Substitutional Nb on the Hf site in C1 Hf1 Mo1 O1 (P3m1) (11.1% Nb) was studied in DFT (PBE), where its electronic DOS in a window of about ±0.4 eV centered on the Fermi energy equals 0.463 states/eV per atom.
Experimentally, FeNi (alloy, Fm-3m) has an ordered moment of 2.6 μB (for Fe, neutron diffuse scattering). Within WC, L10 FeNi is found to have an electronic DOS in a window of about ±0.4 eV centered on the Fermi energy of 0.810 states/eV per atom, a degree of spin polarisation around E_F of -21.77 % and a highest spin magnetic moment among all atomic sites of 2.519 μ_B.
A neutral vacancy on the Cu sublattice in Al1 Cu1 Te2 (P-3m1) (36-atom cell) was studied in DFT (PBEsol), where its electronic DOS in a window of about ±0.4 eV centered on the Fermi energy equals 0.345 states/eV per atom.
C2 P1 Si5 (Cm) (far pair) was studied in DFT (PBE), where its electronic DOS in a window of about ±0.4 eV centered on the Fermi energy equals 0.180 states/eV per atom and its energy of the pair relative to the two isolated defects equals -1.235 eV.
Within DFT (r2SCAN), substitutional Nb on the W site (site 2 of 4) in Se1 Te3 W2 (Pm) (25% Nb) is found to have an electronic DOS in a window of about ±0.4 eV centered on the Fermi energy of 0.307 states/eV per atom.
Within DFT (PBE), a neutral vacancy on the Ti sublattice in B2 TiOs (32-atom cell) is found to have an electronic DOS in a window of about ±0.4 eV centered on the Fermi energy of 0.393 states/eV per atom.
Within GFN1-xTB (tight binding), a neutral Ge vacancy (site 4 of 6) in SnGe6C (P3m1) (32-atom cell) is found to have an electronic DOS in a window of about ±0.4 eV centered on the Fermi energy of 0.277 states/eV per atom.
Mo1 Si4 W1 (Cmmm) was studied in DFT (PBE), where its electronic DOS in a window of about ±0.4 eV centered on the Fermi energy equals 0.131 states/eV per atom, its Voigt–Reuss–Hill shear modulus equals 185.0 GPa, its E_VRH equals 429.9 GPa, its frequency of the highest optical mode at Γ in the computed cell equals 428.9 cm^-1, its polarization-averaged intraband plasma energy equals 2.527 eV and its product of resistivity and electron mean free path, averaged over directions equals 50.96 10⁻¹⁶ Ω m².
Within PBE+D3(BJ), neutral antisite Se on the Te sublattice in Hf2 S1 Se2 Te1 (P3m1) (24-atom cell) (remark: doubtful) is found to have an electronic DOS in a window of about ±0.4 eV centered on the Fermi energy of 0.159 states/eV per atom.
Within DFT-LDA, Mo1 Nb2 Se8 W1 (Pmm2) is found to have an electronic DOS in a window of about ±0.4 eV centered on the Fermi energy of 0.548 states/eV per atom.
Within DFT (PBE), a substitutional In impurity in hexagonal close-packed Al (1.39% In) (remark: doubtful) is found to have an electronic DOS in a window of about ±0.4 eV centered on the Fermi energy of 0.472 states/eV per atom.
A neutral vacancy on the Ta sublattice in Mo1 N2 Ta1 (P63/mmc) (32-atom cell) was studied in DFT (r2SCAN), where its electronic DOS in a window of about ±0.4 eV centered on the Fermi energy equals 0.316 states/eV per atom.